DFT results

- rubidium hexafluoroniobate(V) (P42/mmc): DFT-PBE volume per atom 39 Å3/atom
- In2ZrBr6 (indium zirconium bromide) (Fm-3m): rev-vdW-DF2 volume per atom 32 Å3/atom
- cobalt ferrite (Imma): DFT (r2SCAN) volume per atom 10 Å3/atom
- Sc3RuC4 (scandium ruthenium carbide) (Immm): DFT-PBE volume per atom 12 Å3/atom [experiment: volume 11.51 Å³/atom (293 K, diffraction)]
- Ag2P3 (silver phosphide) (C2/m): DFT (r2SCAN) volume per atom 20 Å3/atom
- chalcopyrite AgGaSe2 (I-42d): r2SCAN+rVV10 volume per atom 24 Å3/atom [experiment: volume 24.42 Å³/atom (diffraction)]
- Yb2OsRh3B4 (ytterbium osmium rhodium boride) (C2), ISPIN = 1: DFT (r2SCAN) volume per atom 14 Å3/atom
- Cs2AgTcBr6 (cesium silver technetium bromide) (Fm-3m): DFT (r2SCAN) volume per atom 33 Å3/atom
- CuNiGa4S8 (copper nickel gallium sulfide) (C2): DFT (r2SCAN) volume per atom 20 Å3/atom
- TaBeB (tantalum beryllium boride) (P63/mmc): DFT (r2SCAN) volume per atom 10 Å3/atom
- cubic MgTi2O4: DFT (r2SCAN) volume per atom 11 Å3/atom
- V3HC2O2 (P-3m1): DFT-PBE volume per atom 9 Å3/atom
- FeVTe3 (iron vanadium telluride) (P21/m): r2SCAN+rVV10 volume per atom 26 Å3/atom
- Ti3W2Si3 (titanium tungsten silicide) (P63/mcm): DFT-PBE volume per atom 15 Å3/atom
- RbMnF4 (rubidium manganese fluoride) (C2/m): r2SCAN+U volume per atom 16 Å3/atom [experiment: RbMnF4 (P21/c): volume 15.33 Å³/atom (293 K, diffraction)]
- NpCu2Si2 (I4/mmm), no spin: DFT (r2SCAN) volume per atom 15 Å3/atom
- LiAs2F7 (Imm2): r2SCAN+rVV10 volume per atom 14 Å3/atom
- BiAl4Se5 (bismuth aluminum selenide) (P1): r2SCAN+rVV10 volume per atom 26 Å3/atom
- rhombohedral CsGeBr3 (R3m): HSE06+D3 volume per atom 35 Å3/atom
- CsK3B12H32 (Pmm2): DFT (r2SCAN) volume per atom 10 Å3/atom
- NaSb3O8 (I222): DFT (r2SCAN) volume per atom 12 Å3/atom
- rhenium(IV) chloride (I4/mmm): r2SCAN+rVV10 volume per atom 23 Å3/atom
- FeBr2 (Pnnm): r2SCAN+U+rVV10 volume per atom 25 Å3/atom [experiment: FeBr2 (P-3m1): volume 25.63 Å³/atom (293 K, diffraction)]
- PrMnCo4 (F-43m): DFT (r2SCAN) volume per atom 15 Å3/atom
- barium hexafluorostannate (P63/mmc): DFT-PBE volume per atom 24 Å3/atom
- CaHgF4 (calcium mercury fluoride) (I41/amd): r2SCAN+rVV10 volume per atom 14 Å3/atom
- CsV4Sb12 (cesium vanadium antimonide) (Im-3): DFT (r2SCAN) volume per atom 27 Å3/atom
- U4ZrN5 (uranium zirconium nitride) (I4/m): DFT (r2SCAN) volume per atom 14 Å3/atom
- Cs2NaFe3As4 (cesium sodium iron arsenide) (Ibam): DFT (r2SCAN) volume per atom 29 Å3/atom
- Cs3Au3As2 (cesium gold arsenide) (R-3m): r2SCAN+rVV10 volume per atom 32 Å3/atom
- KIrCl4F2 (C2/c): DFT (r2SCAN) volume per atom 26 Å3/atom
- tetragonal silicon(IV) sulfide: rev-vdW-DF2 volume per atom 22 Å3/atom [experiment: volume 21.34 Å³/atom (diffraction)]